SnNaP (Pnma, no. 62) | r2SCAN+rVV10 | atomic volume: 25 Å^3/atom
AlNaSe2 (I-42d, no. 122) | DFT-r2SCAN | atomic volume: 26 Å^3/atom [experiment: AlNaSe2 (C2/c): volume = 24.88 Å³/atom (diffraction)]
Sc3B5Bi (P-3m1, no. 164) | DFT-r2SCAN | atomic volume: 13 Å^3/atom
TaCo24Se50 (P-3m1, no. 164) | r2SCAN+rVV10 | atomic volume: 18 Å^3/atom
Zn4Ca7Ge6 (Cmmm, no. 65) | DFT-r2SCAN | atomic volume: 24 Å^3/atom
TiPt3Ag2Se6 (P-3m1, no. 164) | r2SCAN+rVV10 | atomic volume: 20 Å^3/atom
CrTc9As19Te (Pm) | r2SCAN+rVV10 | atomic volume: 18 Å^3/atom
CsTa16C8P4Se8 (P3m1) | DFT-r2SCAN | atomic volume: 18 Å^3/atom
Nb6Lu6C11 (C2/m, no. 12) | DFT-r2SCAN | atomic volume: 13 Å^3/atom
Zr30KGe6Si2N10Te4 (P2/m, no. 10) | DFT-r2SCAN | atomic volume: 19 Å^3/atom
LiSrLa3ZnSb2O12 (P1) | DFT-r2SCAN | atomic volume: 13 Å^3/atom
MgLaCsTe3 (Cmcm, no. 63) | r2SCAN+rVV10 | atomic volume: 40 Å^3/atom
InSb31O48 (P1, no. 1) | r2SCANh | atomic volume: 17 Å^3/atom
PdGaOsAsTe2 (P21/c) | r2SCAN+rVV10 | atomic volume: 20 Å^3/atom
AlMgAg3SiO6 (P-6c2, no. 188) | DFT-r2SCAN | atomic volume: 11 Å^3/atom
CaN4 (I41/amd) | r2SCAN+rVV10 | atomic volume: 15 Å^3/atom
Ta2Ti4Ge3C4 (P-6m2, no. 187) | DFT-r2SCAN | atomic volume: 13 Å^3/atom
LiMgSn2Ta3WO16 (P-421m) | DFT-r2SCAN | atomic volume: 12 Å^3/atom
Al6TlZr6C9Sb2 (P-3m1, no. 164) | r2SCAN+rVV10 | atomic volume: 15 Å^3/atom
Sc14Pb2N10S3 (P-6m2, no. 187) | DFT-r2SCAN | atomic volume: 14 Å^3/atom
Sc14Sn3N13 (R-3m) | r2SCAN+rVV10 | atomic volume: 13 Å^3/atom
AlZn24Cd7PTe31 (Cm, no. 8) | HSEsol | atomic volume: 29 Å^3/atom
Y7RbTe20 (Cmcm, no. 63) | DFT-PBEsol | atomic volume: 32 Å^3/atom
Sc2HfTiIr4 (P4/mmm) | DFT-r2SCAN | atomic volume: 16 Å^3/atom
Ti3Zn3C (Fd-3m) | DFT-r2SCAN | atomic volume: 14 Å^3/atom
titanium diphosphide (I4/mcm, no. 140) | DFT-r2SCAN | atomic volume: 15 Å^3/atom
YAl13N14 (C222) | DFT-r2SCAN | atomic volume: 11 Å^3/atom
AuReN2 (R-3m) | DFT-r2SCAN | atomic volume: 12 Å^3/atom
GaZn3S4Cl (I-4, no. 82) | r2SCAN+rVV10 | atomic volume: 21 Å^3/atom
Ti14SnV8CH3Se42 (R3, no. 146) | r2SCAN+rVV10 | atomic volume: 23 Å^3/atom
InMg2N (Cmcm, no. 63) | DFT-r2SCAN | atomic volume: 17 Å^3/atom
V7SrBa16I48 (P-1, no. 2) | r2SCAN+U+rVV10 | atomic volume: 40 Å^3/atom